Experimentally, V2O5 (Pmmn) has a smallest direct gap of 2.3 eV (powder, diffuse reflectance). At the r2SCANh level, orthorhombic vanadium(V) oxide in Pmmn, orthorhombic shows a computed minimum direct band gap of 3.362 eV.
According to PBEsol, YScO2S in P4mm, tetragonal has an elastic stiffness coefficient c13 of 70.77 GPa, an elastic stiffness coefficient c33 of 152.2 GPa, an elastic stiffness coefficient c44 of 14.42 GPa and a ν_VRH of 0.348.